Calculated properties

With MN12-SX, we obtain for Ge6SSe4Te in #8 (at 4.5 gigapascals) a calculated minimum direct band gap of 1.120 eV.
Calculations on SnHg3Se4 (tin mercury selenide) in #121 (under uniaxial strain of +2% in the [100] direction, other dimensions fixed) with DFT-r2SCAN yield a calculated minimum direct band gap of 1.163 eV.
With DFT-HSE06, we obtain for LiBi2NbO6 (lithium bismuth niobium oxide) in #14 a calculated minimum direct band gap of 3.435 eV and a reciprocal of the direction-averaged inverse hole effective mass of 0.842 m0.
Calculations on SnGeSSe in #6 (shear strain of +1.5% between the [100] and [001] directions) with GW (G0W0 from r2SCAN) yield a calculated minimum direct band gap of 1.036 eV.
Calculations on C6H4ClN3 in #2 with HISS yield a calculated minimum direct band gap of 3.982 eV.
With r2SCAN+D3(BJ), we obtain for Cd3Be2STe4 in Cm (+4.5% shear strain between [010] and [100]) a calculated minimum direct band gap of 1.644 eV.
With DFT-PBEsol, we obtain for Sn4Ge4SeSTe6 in #6 ((001) biaxial strain, ε = +2%) (remark: doubtful: the gap is so narrow that the bands may be crossed or inverted) a calculated minimum direct band gap of 0.187 eV.
Calculations on C4F6 in #166 with HSE06+D3(BJ) yield a calculated minimum direct band gap of 7.814 eV.
Calculations on MgCdSe2 (magnesium cadmium selenide) in #166 with HSE06@PBE yield a calculated minimum direct band gap of 1.596 eV.
Experimentally, CdSe (P63mc) has a band gap of 1.74 eV (300 K). Calculations on CdSe (cadmium selenide) in #136 with DFT-PBEsol yield a calculated minimum direct band gap of 0.660 eV.
Calculations on HfPbO4 (hafnium lead oxide) in #65 (cell parameters taken from HfSnO4) with DFT-HSE06 yield a calculated minimum direct band gap of 3.281 eV.
Experiment gives unstrained Se (P3221) a smallest direct gap of 1.95 eV (at an unstated temperature). Calculations on Se in #20 (uniaxially strained by +1% along [100]) with r2SCAN+D3(BJ) (remark: doubtful: it relaxed to a cell whose proportions differ from the given one's by over 8%) yield a calculated minimum direct band gap of 1.690 eV.
Calculations on LaAlS3 (lanthanum aluminum sulfide) in #167 (under uniaxial strain of +3% in the [1-100] direction, other dimensions fixed) with MN15 (remark: doubtful: the cells may differ in a second way, such as a distortion that only some of them made, so their differences needn't come from the stated change) yield a calculated minimum direct band gap of 4.058 eV.
With HSE12s, we obtain for SrZnTi2N4 (strontium zinc titanium nitride) in #99 a calculated minimum direct band gap of 1.478 eV.
Calculations on Li3NbS2Se2 in #35 ((100) biaxial strain, ε = +1.6%) with DFT-HSE06 yield a calculated minimum direct band gap of 3.750 eV.
Calculations on CHF3 in P63 (at 8 GPa) with r2SCAN+D3(BJ) yield a calculated minimum direct band gap of 11.27 eV.
Calculations on Sr2CdZnO2Se2 in #156 with BLYP yield a calculated minimum direct band gap of 1.519 eV.
With GW (G0W0 from r2SCAN), we obtain for rhombohedral S in #148 (at 1.5 gigapascals) a calculated minimum direct band gap of 3.649 eV.
Calculations on Zn10SeSTe8 in #21 with DFT-HSE06 yield a calculated minimum direct band gap of 2.171 eV.
Calculations on C18H16N2O4 in #2 (at 3 gigapascals) with r2SCAN+D3(BJ) yield a calculated minimum direct band gap of 2.652 eV.
With DFT-HSE06, we obtain for RbPbBi in P63mc (+1% biaxial strain in the (11-20) plane) a calculated minimum direct band gap of 0.535 eV, an E_strained − E_unstrained of 0.760 meV per atom and a mean in-plane normal stress in the tension-positive convention of 0.309 GPa.
Calculations on Pb4SSe3 in #65 with DFT-HSE06 yield a calculated minimum direct band gap of 0.772 eV.
With PBEsol+D3, we obtain for Al2Te2S3 in #12 (cell parameters taken from Ga2Te2S3) (remark: doubtful: it relaxed to a cell whose proportions differ from the given one's by over 8%) a calculated minimum direct band gap of 1.030 eV.
Calculations on LiAuAl2Se4 in I-42m with DFT-HSE06 yield a calculated minimum direct band gap of 2.240 eV.